- WGePbO<sub>6</sub> (P2, No. 3): PBE volume 22.6 Å^3/atom
- ordered ZnS<sub>0.2</sub>Te<sub>0.8</sub> (R3m, No. 160): LDA volume 25.6 Å^3/atom
- MnFeNi<sub>2</sub> (P4/mmm, No. 123): MACE-MPA-0 (machine-learned potential) (remark: not the ground state) volume 11.6 Å^3/atom
- ordered TlGaSe<sub>1.5</sub>Te<sub>0.5</sub> (P3m1, No. 156): LDA volume 28.1 Å^3/atom
- Sc3InN4 (P21/m): r2SCAN volume 11.8 Å^3/atom
- PbNi<sub>3</sub>SnS<sub>2</sub> (R-3m, No. 166), +1.2% (0001) biaxial strain: SevenNet-l3i5 (machine-learned potential) volume 17.6 Å^3/atom
- Pb3GeO4 (Cm), at 3 GPa: vdW-DF-cx volume 16.6 Å^3/atom
- In3AlP2As2 (R3m): PBEsol volume 25.4 Å^3/atom
- Sr2RuSnO6 (I4/m, no. 87), uniaxial strain ∥ [110]: +1.5%: MACE-MPA-0 (machine-learned potential) (remark: not the ground state) volume 13.3 Å^3/atom
- HfTi<sub>2</sub>Mo<sub>3</sub>N<sub>6</sub> (P3m1, No. 156): r2SCAN volume 10.2 Å^3/atom
- NbW<sub>3</sub>Se<sub>8</sub> (Pmm2, No. 25), under uniaxial strain of +1.2% in the [100] direction: GFN1-xTB (tight binding) volume 18.6 Å^3/atom
- NbRu (Cmmm, No. 65): PBE volume 16.0 Å^3/atom; vs experimental value: NbRu (P4/mmm): volume = 15.21 Å³/atom (diffraction)